DFT results

Task: estimate the r2SCAN+rVV10 result for Cu3SI (space group P2_1).
Answer: shear modulus 15 GPa and Young's modulus 39 GPa

Q: What does r2SCAN meta-GGA give for Fe2Ni3 (space group C2/m)?
A: The shear modulus is 74 GPa and the Young's modulus is 197 GPa.

Task: estimate the r2SCAN meta-GGA result for Sm3GaC (space group Pm-3m).
Answer: shear modulus 56 GPa and Young's modulus 133 GPa

Task: estimate the r2SCAN meta-GGA result for V2MnCo3Ga2 (space group Pn-3m).
Answer: shear modulus 107 GPa and Young's modulus 267 GPa

Q: What does r2SCAN meta-GGA give for ZrNbSb (space group Pnma)?
A: The shear modulus is 68 GPa and the Young's modulus is 176 GPa.

Task: estimate the r2SCAN meta-GGA result for Y4C5 (space group P2/m).
Answer: shear modulus 60 GPa and Young's modulus 151 GPa

Q: What does r2SCAN meta-GGA give for Y3Hf4N8 (space group C2/m)?
A: The shear modulus is 148 GPa and the Young's modulus is 357 GPa.

Q: What does r2SCAN meta-GGA give for Nb2MoO8 (space group P1)?
A: The shear modulus is 56 GPa and the Young's modulus is 147 GPa.

Q: What does r2SCAN meta-GGA give for ZrCuSiAs (space group P4/nmm)?
A: The shear modulus is 83 GPa and the Young's modulus is 205 GPa.

Q: What does r2SCAN meta-GGA give for Mn2CoB2 (space group Cmmm)?
A: The shear modulus is 163 GPa and the Young's modulus is 391 GPa.

Q: What does r2SCAN+U give for Cu7Cr8SnO32 (space group P-1)?
A: The shear modulus is 33 GPa and the Young's modulus is 82 GPa.

Q: What does r2SCAN meta-GGA give for LiMn3O6 (space group Cm)?
A: The shear modulus is 79 GPa and the Young's modulus is 199 GPa.

Q: What does r2SCAN meta-GGA give for LaAl (space group Cmcm)?
A: The shear modulus is 36 GPa and the Young's modulus is 88 GPa.

Q: What does r2SCAN meta-GGA give for HfCo2Si2 (space group I4/mmm)?
A: The shear modulus is 123 GPa and the Young's modulus is 309 GPa.

Q: What does r2SCAN meta-GGA give for SrCu2O2 (space group I4_1/amd)?
A: The shear modulus is 29 GPa and the Young's modulus is 79 GPa.

Task: estimate the r2SCAN meta-GGA result for hexagonal WSi2 (space group P6222).
Answer: shear modulus 166 GPa and Young's modulus 404 GPa
Measurements on WSi2 (I4/mmm) find a shear modulus of 204 GPa. Measurements on WSi2 (tetragonal, I4/mmm) find a Young's modulus of 438 GPa.

Q: What does r2SCAN meta-GGA give for Zr2Fe2Co15 (space group R-3m)?
A: The shear modulus is 77 GPa and the Young's modulus is 203 GPa.

Q: What does r2SCAN meta-GGA give for Zr48GeSi15 (space group P1)?
A: The shear modulus is 59 GPa and the Young's modulus is 152 GPa.

Q: What does r2SCAN meta-GGA give for Zr4CoAg (space group P4/mmm)?
A: The shear modulus is 53 GPa and the Young's modulus is 136 GPa.

Task: estimate the r2SCAN meta-GGA result for PrZnAl (space group C2/m).
Answer: shear modulus 44 GPa and Young's modulus 106 GPa

Q: What does r2SCAN+rVV10 give for Gd2In3Sn3 (space group Pmmm)?
A: The shear modulus is 25 GPa and the Young's modulus is 65 GPa.

Task: estimate the r2SCAN meta-GGA result for LaPd2B2C (space group I4/mmm).
Answer: shear modulus 58 GPa and Young's modulus 157 GPa

Q: What does r2SCAN meta-GGA give for MnN (space group F-43m)?
A: The shear modulus is 38 GPa and the Young's modulus is 107 GPa.

Q: What does DFT (PBEsol) give for YTaN2 (space group Pnma)?
A: The shear modulus is 148 GPa and the Young's modulus is 368 GPa.